Calculated properties

1. Ba₂In in I4/mcm: HSE06 bulk modulus K 16 GPa
2. Hf₂LiNZr in P4/mmm: r2SCAN-L mean atomic volume 17.5 A^3/atom
3. CdMgSe₃Zn in Cm: PBEsol mean atomic volume 25.5 A^3/atom
4. PbTe in P6₃/mmc, -2.4% (112̄0) biaxial strain: r2SCAN (remark: without LO-TO splitting) highest-frequency Γ mode without LO–TO splitting 111 cm⁻¹; vs experiment: unstrained PbTe (Fm-3m): highest zone-centre phonon 31.7 cm⁻¹ (a transverse optical mode, at 300 K)
5. AlGePt in F4̄3m: HSE06 lowest optical-branch frequency at the BZ center (negative for an imaginary mode) 169.6 cm⁻¹
6. Cl₆Fr₂KY in Fm3̄m: PBEsol (remark: without LO-TO splitting) highest-frequency Γ mode without LO–TO splitting 284 cm⁻¹
7. Lu₄S₃Te₃ in Pm: PET-MAD-S 1.6 (machine-learned potential) ΔEf -1.90 eV atom⁻¹
8. CNVW₃ in Imm2, +3% (010) biaxial strain, out-of-plane dimension fixed: HSE12s calculated E_gap 0.00 eV
9. Ir₂Nb₂Sr in I4/mmm: vdW-DF3-opt2 ΔEf -0.41 eV atom⁻¹
10. CdHfPd₆ in P4/mmm, keeping the HfPd₆In lattice: r2SCAN DOS within ~0.2 eV of EF 0.659 states/eV per atom
11. PbFCl-type OSZr: HSE06 calculated direct band gap 1.674 eV
12. O₂Pd in P6₃mc, +1% (0001) biaxial strain: rev-vdW-DF2 E_strained − E_unstrained 2.327 meV/atom, average in-plane stress (σxx + σyy)/2 (tensile > 0) 3.351 GPa
13. LiO in P4₂/mnm, -2% (001) biaxial strain: PBEsol+D3(BJ) (remark: doubtful: it relaxed to a cell whose proportions differ from the given one's by over 8%) E_strained − E_unstrained 1.097 meV/atom, average in-plane stress (σxx + σyy)/2 (tensile > 0) -1.054 GPa
14. BeCd3S4 in P-43m, +0.5% biaxial strain in the (001) plane: MACE-MPA-0+D3(BJ) (machine-learned potential) E_strained − E_unstrained 0.203 meV/atom, average in-plane stress (σxx + σyy)/2 (tensile > 0) 0.297 GPa
15. PScY₂ in R3̄m: r2SCAN mean atomic volume 27.9 A^3/atom
16. B₂CoMn₃ in Fmm2, keeping the PdMn₃B₂ lattice: r2SCAN (remark: doubtful: two programs disagree under PBEsol) DOS within ~0.2 eV of EF 0.437 states/eV per atom, DOS spin polarization near EF -34.39 %, maximum local spin moment 3.316 Bohr magnetons
17. BaBrClH in Pm, +0.5% (001) biaxial strain: LDA calculated direct band gap 4.722 eV
18. NbS₂Se₂Sn in P3̄m1, -2.4% (0001) biaxial strain: HSE06+D3(BJ) (remark: without LO-TO splitting) highest-frequency Γ mode without LO–TO splitting 401 cm⁻¹
19. CaLi₂OS in P4/mmm: LDA ΔEf -2.22 eV atom⁻¹
20. NbW2S4Te2 in Cm: optB88-vdW calculated E_gap 0.00 eV
21. InLuSe₂ in R3m: PET-OMAD-S (machine-learned potential) mean atomic volume 26.1 A^3/atom
22. CdSe in Fm3̄m: r2SCAN mean atomic volume 23.0 A^3/atom; vs experiment: CdSe (P63mc): volume 28.05 Å³/atom (diffraction)
23. GdInO₃ in R3̄c: HSE06 maximum local spin moment 6.921 Bohr magnetons
24. CuAl2-type CuIn₂ in I4/mcm, sheared by +3% between the [001] and [100] axes: HISS (remark: without LO-TO splitting) highest-frequency Γ mode without LO–TO splitting 174 cm⁻¹
25. MoRh₂W in P4/mmm: SCAN DOS within ~0.2 eV of EF 0.427 states/eV per atom, Fermi-surface average of vF 7.677 10⁵ m/s
26. Ge₃SiSn₂ in Imm2: r2SCAN ΔEf 0.10 eV atom⁻¹
27. F₆GeSr in Fm3̄m: PET-MAD-S 1.6 (machine-learned potential) mean atomic volume 18.7 A^3/atom
28. LiAgNb2O6 in R3: MACE-MPA-0+D3(BJ) (machine-learned potential) highest phonon frequency at q = 0 for the cell used in the calculation 850.8 cm⁻¹
29. Br₂HLa in R3m, keeping the LaHCl₂ lattice: M08-SO calculated direct band gap 6.747 eV
30. AsNOTh₂ in P3m1, +1.5% (0001) biaxial strain: r2SCAN+D3(BJ)-ATM static k value 25.6
31. AuZn2 in C2/m: WC mean atomic volume 15.0 A^3/atom
32. Ba₂S₄Si in Ama2: r2SCAN a-axis lattice constant 10.15 Å, cell parameter along the b axis 10.66 Å, c lattice constant 7.409 Å, density 3.572 g/cc, ⟨dNN⟩ 2.384 Å; vs experiment: Ba2S4Si (orthorhombic, Pnma): density 3.93 g/cm³ (X-ray density)